r2SCAN gives a nanosheet of HfNbS4 (ε_biax = -2% in plane) a theoretical band gap E_g of 0.00 eV.
PBEsol gives Sc3InAl2N6 (space group P3m1) (at 8 GPa) an atomic volume of 10.1 Å^3/atom.
When unstrained GaN (cubic, F-43m) is measured, the band gap is 3.3 eV. PBE predicts that beta-GaN (uniaxial strain ∥ [111]: +1.5%, transverse dimensions constant) has a theoretical band gap E_g of 1.60 eV.
Experimentally, SiBr4 (P21/c) has a = 10.132, b = 6.7, c = 10.239 Å (147 K, synchrotron X-ray powder diffraction, on the paper's own axes). Experimentally, unstrained SiBr4 (cubic, Pa-3) has a density of 3.292 g/cm³ (194 K). r2SCAN+D3(BJ) gives β-SiBr4 (biaxial ε_∥ = +1%, (100) plane) a cell length a of 10.02 angstrom, a length of lattice vector b of 6.744 angstrom, a unit cell dimension c of 10.27 angstrom, a theoretical density of 3.404 g/cm^3, a mean nearest-neighbour distance of 2.194 angstrom and a shortest Si–neighbor distance in the first coordination shell of 2.193 angstrom.
PBE predicts that ordered Hf1.5Zr1.5Al3C5 (space group P3m1) has a mean density of states in a window of roughly ±0.4 eV centred on E_F of 0.090 states/eV per atom.
PBE gives RuCoNiSi6 (space group P3m1) (uniaxial strain ε = -1% along [1-100]) a theoretical band gap E_g of 0.00 eV.
MACE-MPA-0+D3(BJ) (machine-learned potential) gives ordered In0.5Al0.5As0.5Sb0.5 (space group Pmm2) (uniaxial strain ε = +1.2% along [001]) an atomic volume of 28.5 Å^3/atom.
GFN1-xTB (tight binding) gives Ga2AlAs3 (space group P3m1) (biaxial ε_∥ = +1.5%, (0001) plane) an E_strain of 3.505 meV atom⁻¹ and an avg. in-plane stress (+ = tension) of 1.617 GPa.
PBE predicts that ordered MoSe0.5Te1.5 (space group Imm2) (remark: doubtful) has a directional harmonic mean hole mass ⟨1/m_h*⟩⁻¹ of 1.324 m₀.
PBE0@PBE predicts that ordered SnS1.75Se0.25 (space group R3m) (uniaxial strain ε = -0.75% along [1-100]) has a theoretical band gap E_g of 2.45 eV.
HSE06@PBE gives ordered Sn0.5Si0.5O2 (space group Cmmm) (biaxial ε_∥ = +0.75%, (001) plane) a theoretical band gap E_g of 3.54 eV.
MACE-MPA-0 (machine-learned potential) gives ScZnAlC2 (space group P-4m2) (at 8 GPa) (remark: without LO-TO splitting) a maximum zone-center phonon frequency (no LO-TO splitting) of 601 cm⁻¹.
PBE predicts that AgCo2 (space group P-3m1) (cell parameters taken from RhCo2) has a mean nearest-neighbour distance of 2.435 angstrom and an average nearest-neighbor distance at the 12-coordinate Ag site of 2.644 angstrom.
PBEsol predicts that Ni3TeO6 (space group R3) (remark: doubtful: the gap is so narrow that the bands may be inverted) has a CBM effective mass of 0.46 m₀.
PBE gives ordered Ga0.8Al0.2P0.2As0.8 (space group Cm) (+2.25% equibiaxial strain in (001), other strain components zero) a CBM effective mass of 0.05 m₀.
PET-MAD-S 1.6 (machine-learned potential) predicts that Hf2Mo2C3 (space group R3m) has a wavenumber of the lowest-lying optical phonon at the Brillouin zone centre (negative if imaginary) of 62.71 cm⁻¹.
LDA predicts that Cs6CuAgO2 (space group P-6m2) (-1.5% biaxial strain in the (0001) plane, other dimensions held) has a theoretical band gap E_g of 1.48 eV.
PBEsol gives HfNbO4 (space group P-4m2) a theoretical density of 8.778 g/cm^3, a mean nearest-neighbour distance of 2.055 angstrom, a cell length a of 3.548 angstrom, a unit cell dimension c of 5.039 angstrom and an average nearest-neighbor distance at the 4-coordinate Nb site of 2.041 angstrom.
r2SCAN gives SnGe11 (space group P3m1) a C44 of 40.02 GPa, a Poisson's ratio (Voigt–Reuss–Hill average) of 0.207, a H_V (empirical estimate) of 7.269 GPa, a polycrystalline P-wave velocity of 4.946 km/s, a transverse elastic wave velocity in the polycrystal of 3.005 km/s and a θ_D^el of 343.6 K.
As measured, InGaZnO4 (R-3m) has a band gap of 3.27 eV (powder, optical gap). HSE03 gives InGaZnO4 (space group R3m) a theoretical min. direct gap of 2.559 eV.
PBEsol gives CrFeCuIn (space group P4mm) (remark: not the ground state) an atomic volume of 14.0 Å^3/atom.
PBEsol gives AuCuInBi (space group P3m1) a theoretical density of 11.34 g/cm^3, a mean nearest-neighbour distance of 2.678 angstrom, a cell length a of 4.327 angstrom, a unit cell dimension c of 5.277 angstrom and an average nearest-neighbor distance at the 6-coordinate In site of 2.811 angstrom.
PW91 gives ScAgC2 (space group P4/nmm) an atomic volume of 13.0 Å^3/atom.
BLYP+D3 gives CaCu2O4 (space group I41/a) (-4.5% biaxial strain in the (001) plane, other dimensions held) (remark: doubtful) a directional harmonic mean hole mass ⟨1/m_h*⟩⁻¹ of 3.354 m₀.